Relaxed structures from a DFT study of Zn on Ti's site in BaTiO3 (R3m)

They can include metastable forms and reference structures, such as a clean host or a free molecule. Learned potentials proposed many of the starting structures, and made any amorphous part.

A periodic cell (Ba12O36Ti11Zn, charge +2, net moment 2 μB), relaxed in DD-RSH-CAM with forces of up to 0.19 eV/Å left:
60
Lattice="-5.6797 6.5584 -4.6628 2.8399 8.198 4.6628 5.6797 6.5584 -4.6628" pbc="T T T"
O 1.571 12.152 -6.984
O -2.891 9.756 -6.927
O 2.86 9.75 -6.874
Zn 0.194 13.2 -6.233
Ti 2.665 8.296 -5.818
O 1.44 18.82 -4.682
O -2.815 6.533 -4.554
O 2.781 6.506 -4.574
O 4.262 9.04 -4.578
O 1.364 9.089 -4.598
O -1.298 9.167 -4.553
Ba 2.854 11.515 -4.635
O 1.58 14.044 -4.553
O 4.293 13.99 -4.561
O 2.902 16.413 -4.579
O -0.515 12.292 -4.521
O -1.154 13.439 -4.525
Ti 5.612 9.741 -3.572
Ti 2.88 14.796 -3.619
Ti 2.845 5.035 -3.48
Ti 0.12 9.668 -3.147
O 4.179 5.654 -2.445
O 5.665 8.36 -2.355
O -1.335 10.556 -2.427
Ba 2.794 18.059 -2.388
O 1.401 5.724 -2.262
Ba -2.846 8.195 -2.313
O 1.423 10.643 -2.3
O -4.172 10.705 -2.259
O 4.222 10.688 -2.268
Ba 5.627 13.111 -2.296
O -1.405 15.517 -2.259
O -1.33 5.786 -2.212
O 0.082 8.176 -2.205
Ba 2.905 8.167 -2.226
O -2.788 13.089 -2.244
Ba 0.088 13.144 -2.154
O 2.858 13.078 -2.218
O 4.287 15.629 -2.195
O 1.386 15.653 -2.161
Ti -0.108 16.367 -1.33
Ti -2.966 11.536 -1.197
Ti 2.954 11.578 -1.182
Ti -0.024 6.413 -1.147
Ba 2.672 4.827 0
O -0.033 4.952 0.037
Ba 5.689 9.851 -0.013
O 4.219 12.24 0.024
Ba 2.823 14.71 0.024
Ba 8.487 14.747 -0.007
O 1.378 2.473 0.051
O 1.521 7.324 0.14
O 2.927 9.613 0.13
Ba -0.013 9.883 0.089
O -1.344 12.302 0.059
O 1.437 12.26 0.084
Ti -0.054 13.143 1.081
Ti 2.596 8.246 1.31
Ba 2.804 11.478 2.3
O 1.402 8.986 2.415

A periodic cell (Ba12O36Ti11Zn), relaxed in r2SCAN with forces of up to 0.45 eV/Å left:
60
Lattice="-5.6797 6.5584 -4.6628 2.8399 8.198 4.6628 5.6797 6.5584 -4.6628" pbc="T T T"
Ba 0.007 9.854 -6.97
O 1.452 12.349 -6.998
O -2.819 9.801 -6.877
O 2.827 9.83 -6.929
Zn -0.033 13.006 -5.666
O 4.333 9.06 -4.695
Ba -2.784 11.501 -4.672
O -2.809 6.532 -4.59
O 2.832 6.529 -4.61
O -4.226 8.975 -4.573
O -1.387 9.003 -4.553
O 1.425 9 -4.578
Ba 2.79 11.492 -4.643
O 1.477 14.001 -4.575
O 4.254 13.961 -4.597
O 2.858 16.386 -4.573
O 1.404 18.853 -4.595
O 0.018 11.368 -4.517
Ba 0.04 16.428 -4.512
Ti 5.743 9.892 -3.791
Ti 2.858 14.752 -3.578
Ti -2.977 5.002 -3.467
Ti 2.924 4.97 -3.524
Ti 0.014 9.804 -3.53
O 4.198 5.736 -2.358
O -1.406 5.749 -2.254
O 1.366 5.737 -2.269
Ba 2.75 8.142 -2.312
Ba -2.838 8.216 -2.298
O -4.148 10.716 -2.32
O 2.924 12.983 -2.278
Ba 0.002 13.109 -2.325
Ba 5.684 13.113 -2.296
O 4.284 15.588 -2.256
O -0.028 8.172 -2.246
O 5.244 8.889 -2.179
O 4.532 10.209 -2.225
O 1.51 10.616 -2.23
O -1.402 10.674 -2.222
O -2.822 13.134 -2.221
O -1.373 15.598 -2.217
O 1.443 15.568 -2.229
Ti -0.026 6.552 -1.253
Ti -2.841 11.475 -1.257
Ti 5.667 16.404 -1.26
Ti 0.038 16.36 -1.216
Ti 2.71 11.543 -1.024
Ba -0.016 9.838 0.025
O 4.264 12.238 0.028
O 1.441 12.293 0.036
Ba 2.859 14.741 -0.002
Ba 8.495 14.738 -0.017
O -0.011 4.975 0.051
O 1.436 7.388 0.083
O 4.205 7.406 0.13
O 2.837 9.827 0.1
O -1.381 12.333 0.083
Ti 2.832 8.173 1.093
Ba 2.849 11.478 2.293
O 1.379 9.025 2.411

A periodic cell (Ba12O36Ti11Zn, charge -1, net moment 1 μB), relaxed in DD-RSH-CAM with forces of up to 0.17 eV/Å left:
60
Lattice="-5.6797 6.5584 -4.6628 2.8399 8.198 4.6628 5.6797 6.5584 -4.6628" pbc="T T T"
Ba -0.004 9.865 -7.002
O 1.52 12.254 -7.022
O -2.868 9.75 -6.859
O 2.841 9.784 -6.895
O 1.467 17.265 -6.895
Zn -0.009 12.997 -5.768
Ba -2.823 11.47 -4.694
Ba 2.796 11.5 -4.676
O -2.819 6.525 -4.59
O 2.827 6.515 -4.582
O 4.264 9.079 -4.575
O 4.241 13.981 -4.552
O -1.398 9.008 -4.53
O 1.384 9.01 -4.545
O 0.002 11.359 -4.509
O 1.517 13.994 -4.506
O 2.849 16.383 -4.549
Ti 0.001 9.79 -3.584
Ti 5.614 9.925 -3.627
Ti 2.862 14.78 -3.604
O 4.141 5.655 -2.344
Ba -2.837 8.194 -2.324
Ba 2.827 8.187 -2.337
O 5.68 8.269 -2.305
Ba 0.011 13.097 -2.342
Ba 5.676 13.127 -2.317
O -1.368 5.775 -2.221
O 1.355 5.769 -2.224
O 0.002 8.172 -2.212
O 4.272 10.623 -2.236
O -1.463 10.667 -2.218
O 1.481 10.657 -2.211
O -2.835 13.083 -2.211
O 2.869 13.055 -2.223
O -1.385 15.58 -2.193
O 1.393 15.603 -2.212
O 4.289 15.606 -2.216
Ti -0.007 6.561 -1.268
Ti -2.843 11.474 -1.279
Ti 0.009 16.356 -1.263
Ti 5.676 16.408 -1.279
Ti 2.833 11.515 -1.204
Ba 0.018 9.864 -0.008
Ba 5.683 9.867 0.024
Ba 2.846 14.72 -0.004
Ba 8.504 14.751 -0.008
O -0.012 4.93 0.086
O 1.453 7.397 0.119
O 4.191 7.426 0.129
O 2.84 9.787 0.129
O -1.373 12.317 0.072
O 1.431 12.293 0.067
O 4.267 12.27 0.082
O 7.06 12.295 0.083
O 1.332 2.463 0.179
Ti 2.841 8.188 1.061
Ti -0.084 13.168 1.092
Ti 5.755 13.163 1.099
Ba 2.843 11.485 2.289
O 1.376 9.038 2.461
